Simulation summary

crystal, symmetry, case, method, remark, result, measured
In2Ga2SSe3, P3m1, "P substituting for S, 1 in 4", r²SCAN, "doubtful: the moment doesn't fit the electron count, so bands are partly filled on this k-mesh", total spin magnetic moment of the cell 0.556 Bohr magnetons; largest atomic spin magnetic moment 0.080 Bohr magnetons, -
Cu2CdSnO4, P312, "neutral Cu vacancy, 24-atom cell", GGA-PBEsol, doubtful, density of states N(E) averaged over approximately E_F ± 0.4 eV 0.305 states/eV per atom, -
ordered Zr0.5Ti0.5Se0.5Te1.5, Pm, "antimony-on-tellurium substitution (SbTe) (site 3 of 6), 8.33% Sb substitution", PBE+D3(BJ), -, density of states N(E) averaged over approximately E_F ± 0.4 eV 0.436 states/eV per atom, -
corundum-type In2O3, R-3c, "(0001) surface, 9.7 Å film", PW91, doubtful: it includes the strain energy of another functional's geometry, surface energy σ 1.10 J/m^2, -
CuAu-I Ga0.5Al0.5As, -, -, r²SCAN, -, unit-cell edge length a 4.013 Å; unit-cell parameter c 5.669 Å; ρ 4.484 g/cm^3; average distance from each atom to its closest neighbor 2.456 Å; average nearest-neighbor distance around As (CN = 4) 2.457 Å, -
Sn2GeSiO8, P2/m, "neutral Sn-on-Si antisite, 48-atom cell, from the pure elements", GGA-PBEsol, doubtful, formation energy 2.71 eV, -
Hf2Pt2S7Se, P1, "neutral Hf interstitial, 24-atom cell, from the pure elements", optB88-vdW, doubtful: it includes the strain energy of another functional's geometry, formation energy -2.06 eV, -
NiSi2, Fm-3m, "(111) surface, 9.3 Å film", SevenNet-l3i5 (machine-learned potential), -, surface energy σ 0.98 J/m^2, -
CdZn2Se3, P3m1, -, Stillinger-Weber (force field), -, volume per atom 24.3 Å³ per atom, -
α-tin monoxide, P4/nmm, "2D form, 2-layer", optB88-vdW, -, EA 3.46 eV, "SnO (P4/nmm): electron affinity 3.8 eV (printed film about 4 nm thick, UPS)"
LiBeAs, P4/nmm, "neutral hydrogen interstitial defect (H_i), 48-atom host supercell, chemical potentials taken from the elemental phases", AM05, doubtful: it includes the strain energy of another functional's geometry, formation energy 1.61 eV, -
BiSb5Te9, Cm, "2D form, 1-layer-thick film", r2SCAN+D3(BJ)-ATM, -, ionization energy 5.13 eV, -
silver subfluoride (Ag2F), -, -, GGA-PBEsol, -, volume per atom 14.3 Å³ per atom, volume 14.56 Å³/atom (diffraction)
AgCd, P-6m2, "(11-20)-oriented surface, film thickness 9.0 Å", GGA-PBEsol, -, average distance from each atom to its closest neighbor 2.825 Å; height difference between the highest and lowest nuclei in the film 7.485 Å; minimum interatomic distance 2.793 Å, -
sodium zinc antimonide (NaZnSb), P4/nmm, "(100)-oriented surface, film thickness 4.4 Å", WC, -, ionization energy 3.16 eV, -
TaNb2CN2, Immm, -, LDA, -, formation energy from the elements -1.16 eV/atom, -
ordered ZnTe0.25Se0.75, P-43m, -, SevenNet-0 (machine-learned potential), -, G_Hill 18.27 GPa; polycrystalline Young's modulus (Hill) 49.23 GPa; highest phonon frequency at q = 0 for the cell used in the calculation 178.6 cm-1; mixing enthalpy with respect to F-43m ZnTe and F-43m ZnSe 15.86 meV atom⁻¹, -
ordered MgSn0.5Si0.5N2, I-4, "neutral native nitrogen interstitial (N_i), 32-atom host supercell, chemical potentials taken from the elemental phases", LDA, -, formation energy 3.13 eV, -
TiHfCN, R3m, "(11-20) surface, 7.9 Å film", GGA-PBEsol, -, vacuum work function 3.39 eV, -
IrPtAl3, P3m1, -, GGA-PBE, -, unit-cell edge length a 4.204 Å; unit-cell parameter c 5.243 Å; ρ 9.687 g/cm^3; average distance from each atom to its closest neighbor 2.517 Å; minimum interatomic distance 2.510 Å, -
V2MoO8, Cm, "2D form, 2-layer", r2SCAN+rVV10, -, calculated lowest direct bandgap 1.505 eV, -
La4AsN3, Pm-3m, -, GGA-PBE, -, highest phonon frequency at q = 0 for the cell used in the calculation 231.4 cm-1, -
calcium telluride (CaTe), -, "film with its surfaces parallel to the (110) planes, around 9 Å in thickness", GGA-PBE, -, ionization energy 4.41 eV, -
vacancy-ordered double perovskite cesium hexachlorostannate, -, -, GGA-PBEsol, -, bulk modulus K 11 GPa, -
ordered W0.5Mo0.5SSe, P-6m2, "chromium-on-molybdenum substitution (CrMo), site fraction 1/4", LAK, doubtful: it includes the strain energy of another functional's geometry, substitution energy E_sub 1.75 eV, -
ordered Na3OBr0.25Cl0.25I0.5, I4/mmm, -, GGA-PBE, -, electron effective mass m* 0.30 m0, -
CaBi2, Cmcm, "(001)-oriented surface, film thickness 11.3 Å", PBEsol+D3(BJ), doubtful: it includes the strain energy of another functional's geometry, surface energy σ 1.03 J/m^2, -
YBiO2Cl2, -, sheet, GGA-PBEsol, -, calculated E_gap 3.71 eV, -
ZrSiC2, R3m, "neutral carbon antisite on the silicon site (CSi), 28-atom host supercell, chemical potentials taken from the elemental phases", LAK, doubtful: it includes the strain energy of another functional's geometry, formation energy 5.14 eV, -
zincblende aluminum antimonide, -, -, GGA-PBE, -, volume per atom 30.3 Å³ per atom, volume 28.86 Å³/atom (diffraction)
BiSb3Se2Te4, Cm, -, MACE-MPA-0+D3(BJ) (machine-learned potential), -, lowest zone-centre optic mode frequency (negative when imaginary) 44.87 cm-1, -
HfVO4, Cmmm, "neutral vacant oxygen site (Va_O) (next to 2 Hf and 1 V), 24-atom supercell", GGA-PBEsol, -, average outward breathing displacement of the defect's nearest neighbours 0.123 Å; largest atomic shift in the host crystal 0.229 Å, -